Calculated properties

Formula & Case & Functional & Lattice constant a [Å] & Lattice constant b [Å] & Lattice constant c [Å] & Density [g/cm³] & Mean distance to the nearest neighbour [Å] & Shortest distance from Cd to its first shell of neighbours [Å] & observed \\
\hline
thortveitite-type cadmium diarsenate & -3.6% axial strain in the [001] direction & DFT (PBEsol) & 7.055 & 9.275 & 4.729 & 5.332 & 1.798 & 2.236 & Cd2As2O7 (C2/m): a = 6.945, b = 9.037, c = 4.853 Å (X-ray diffraction, on the paper's own axes) \\